Nb2C (P-3m1) | SevenNet-0 (machine-learned potential) | elastic constant C44: 39.31 GPa | Poisson's ratio (Hill average): 0.370 | longitudinal speed of sound in a polycrystal: 6.185 km/s | transverse speed of sound in a polycrystal: 2.807 km/s | elastic Debye temperature: 387.9 K; vs experiment: NbC0.5 (alloy, rhombic): Debye temperature = 662 K (calorimetric)
CaGeN2 (No. 166) | BLYP (remark: doubtful: the cell is unstable against strain in DFT) | elastic constant C44: 6.39 GPa | Poisson's ratio (Hill average): 0.357
LiAlGeO4 (I-4) | PET-MAD-S 1.6 (machine-learned potential) | elastic constant C44: 57.30 GPa | Poisson's ratio (Hill average): 0.257 | longitudinal speed of sound in a polycrystal: 5.817 km/s | transverse speed of sound in a polycrystal: 3.327 km/s | elastic Debye temperature: 479.2 K
InGaTe2 (P4/mmm) | MACE-MPA-0 (machine-learned potential) | elastic constant C44: 15.51 GPa | Poisson's ratio (Hill average): 0.310 | longitudinal speed of sound in a polycrystal: 3.287 km/s | transverse speed of sound in a polycrystal: 1.725 km/s | elastic Debye temperature: 188.1 K
α-zirconium (No. 194), at 3 GPa | PET-OMAD-S (machine-learned potential) | elastic constant C44: 25.03 GPa | Poisson's ratio (Hill average): 0.369 | longitudinal speed of sound in a polycrystal: 4.392 km/s | transverse speed of sound in a polycrystal: 2.001 km/s | elastic Debye temperature: 240.6 K; vs experiment: Zr (P63/mmc) at ambient pressure: longitudinal speed of sound = 4.65 km/s (polycrystal, 293 K), transverse speed of sound = 2.36 km/s, Debye temperature = 290 K (calorimetric, limit T to 0 K); Zr (hexagonal, P63/mmc) at ambient pressure: C44 = 32 GPa (single crystal, 293 K); Zr (α, P63/mmc) at ambient pressure: Poisson's ratio = 0.35
Ta2NbCN2 (P3m1) | PET-OMat-S (machine-learned potential) | elastic constant C44: 167.6 GPa | Poisson's ratio (Hill average): 0.245 | longitudinal speed of sound in a polycrystal: 6.813 km/s | transverse speed of sound in a polycrystal: 3.961 km/s | elastic Debye temperature: 585.0 K
PbMgSeTe (R3m) | PET-OMAD-S (machine-learned potential) | elastic constant C44: 30.49 GPa | Poisson's ratio (Hill average): 0.280 | longitudinal speed of sound in a polycrystal: 3.479 km/s | transverse speed of sound in a polycrystal: 1.922 km/s | elastic Debye temperature: 212.9 K
TiRu2Cu (P4/mmm) | PET-OMat-S (machine-learned potential) | elastic constant C44: 128.6 GPa | Poisson's ratio (Hill average): 0.320 | longitudinal speed of sound in a polycrystal: 5.766 km/s | transverse speed of sound in a polycrystal: 2.964 km/s | elastic Debye temperature: 413.2 K
LiAg2Al (No. 225) | LDA | elastic constant C44: 67.43 GPa | Poisson's ratio (Hill average): 0.319 | longitudinal speed of sound in a polycrystal: 4.594 km/s | transverse speed of sound in a polycrystal: 2.368 km/s | elastic Debye temperature: 322.5 K
zircon-type lutetium vanadate | GGA-PBEsol | elastic constant C44: 46.51 GPa | Poisson's ratio (Hill average): 0.334 | longitudinal speed of sound in a polycrystal: 5.905 km/s | transverse speed of sound in a polycrystal: 2.947 km/s | elastic Debye temperature: 421.9 K
B2 ZrRu (No. 221) | GGA-PBEsol | elastic constant C44: 67.83 GPa | Drude plasma energy (mean over directions): 4.962 eV | resistivity times mean free path, ρλ (mean over directions): 15.69 10⁻¹⁶ Ω m² | Poisson's ratio (Hill average): 0.313 | longitudinal speed of sound in a polycrystal: 5.745 km/s | transverse speed of sound in a polycrystal: 2.996 km/s
magnesium metasilicate (MgSiO3) (No. 167) | MACE-MPA-0+D3(BJ) (machine-learned potential) | elastic constant C44: 41.57 GPa | Poisson's ratio (Hill average): 0.272 | longitudinal speed of sound in a polycrystal: 7.637 km/s | transverse speed of sound in a polycrystal: 4.273 km/s | elastic Debye temperature: 644.8 K; vs experiment: MgSiO3 (orthorhombic): Poisson's ratio = 0.216 (single crystal, 298 K, Hill average from single-crystal elastic constants, Brillouin scattering); MgSiO3 (perovskite, Pnma): longitudinal speed of sound = 10.94 km/s (298 K), transverse speed of sound = 6.69 km/s (298 K); MgSiO3 (phase not stated): Debye temperature = 710 K